With DFT-r2SCAN, we obtain for CuAgCaF6 (space group R-3, #148) a calculated band gap of 0.89 eV.

Calculations on IrTm2Li3 (space group P4/mmm, #123) with DFT-PBE yield a volume of 21.6 Å³ per atom.

With r2SCAN linear response, mean field, we obtain for AgOsO3 (space group R-3c) a mean-field Néel temperature by linear response of 755 K.

With DFT-r2SCAN, we obtain for MnK3S4 (space group I-43m, #217) a volume of 27.6 Å³ per atom.

With r2SCAN+rVV10, we obtain for K4CdBi2 (space group R-3m) a volume of 45.8 Å³ per atom.

Calculations on CaZn2Sb2 (space group P-3m1) with r2SCAN+rVV10 yield a volume of 25.1 Å³ per atom. Experimentally, CaZn2Sb2 (P-3m1) has a volume of 25.50 Å³/atom (diffraction).

With DFT-r2SCAN, we obtain for IrRuFe (space group Amm2, #38) a density of 14.53 g/cm³, a cohesive energy of 6.05 eV/atom and a states at Fermi level of 0.644 per eV per atom.

Calculations on Pb3C2O6F2 (space group C2/m, #12) with r2SCAN+rVV10 yield a formation energy of -1.75 eV per atom.

With DFT-r2SCAN, we obtain for strontium zinc oxysulfide (space group P63mc, #186) a calculated band gap of 3.13 eV.

With DFT-r2SCAN, we obtain for SnTi2B (space group P63/mmc, #194) a formation energy of -0.56 eV per atom.

With r2SCAN+U, we obtain for Rb2Mn2O9Se2 (space group R3m, #160) a net magnetic moment of 0.00 μB per atom.

Calculations on orthorhombic strontium stannate (space group Pnma, #62) with r2SCAN+rVV10 yield a density of 6.43 g/cm³, an energy above competing phases of -53 meV/atom and a cohesive energy of 5.36 eV/atom. Experimentally, it has a density of 6.434 g/cm³ (perovskite, from unit-cell volume).

Calculations on CaTaF7 (space group Imm2) with DFT-HSE06 yield a net magnetic moment of 0.00 μB per atom.

Calculations on Cu2ZnB2S5 (space group C2221) with DFT-r2SCAN yield a density of 4.12 g/cm³, an energy above competing phases of 23 meV/atom and a cohesive energy of 4.17 eV/atom.

With DFT-PBE, we obtain for Rh3Mg4 (space group I-43d, #220) (spin-paired calculation) a formation energy of -0.23 eV per atom.

Calculations on TlCdAc (space group P-62m, #189) with DFT-PBE yield a volume of 31.3 Å³ per atom.